First-principles data

formula & symmetry & method & result & measured \\
\hline
Cu4SnSiO8 & F-43m & DFT (PBE) & density of states within about 0.4 eV of the Fermi level 0.580 states/eV per atom; spin polarisation near the Fermi level -80.70 %; largest spin moment on one atom 0.602 μB & - \\
monoclinic InSc$_{5}$N$_{6}$ & #8 & WC & formation energy -1.9 eV per atom & - \\
AlSb & - & GW (G₀W₀@PBE) & theoretical smallest direct gap 2.283 eV & smallest direct gap = 2.3 eV \\
monoclinic Pb$_{6}$OTe$_{5}$ & #12 & SevenNet-0 (machine-learned potential) & lowest optical phonon at the zone centre (negative if imaginary) -122.4 cm⁻¹ & - \\